Computed values

- Sr2Pt4ZnSi3 in P-4m2, (102) surface: DFT (r2SCAN) surface energy γ 1.0 J/m^2
- In2BiP in I-42d, (110) slab: r2SCAN+rVV10 ionization energy 4.8 eV
- Rb2NaCrCl6 in Fm-3m: hybrid DFT (HSE06) calculated minimum direct band gap 3.91 eV, density 2.85 g/cm^3, energy above the convex hull of competing phases 3 meV/atom
- braunite Mn7SiO12: r2SCAN+U cell volume per atom 11 Å3/atom; vs experiment: volume = 10.38 Å³/atom (diffraction)
- Y4SbSe3 in I4/mmm: DFT-PBEsol formation energy per atom -1.7 eV atom⁻¹
- double perovskite Ba2InSbO6: hybrid DFT (HSE06) calculated minimum direct band gap 2.74 eV
- Ag2HgGeSe2S2 in C2: AMSET without the carriers' screening of phonons (r2SCAN's bands fitted to HSE06's, with spin-orbit coupling) AMSET-calculated electron mobility μ_e at 600 K 129 cm² V⁻¹ s⁻¹, maximum n-type power factor at 600 K (AMSET) 3.8 μW/(cm K²), Seebeck coefficient calculated with AMSET at 600 K and an electron concentration of 10¹⁹ cm⁻³ -148 μV K⁻¹, peak dimensionless figure of merit for electron carriers at 600 K with an assumed phonon thermal conductivity κ_ph 0.19, AMSET-calculated n-type mobility at 600 K along the axis with the second-highest mobility 134 cm² V⁻¹ s⁻¹, polar optical phonon scattering rate of electrons in the pure crystal at 600 K 89.8 per ps
- AlSbO3 in R-3: HSE06+D3 cell volume per atom 13 Å3/atom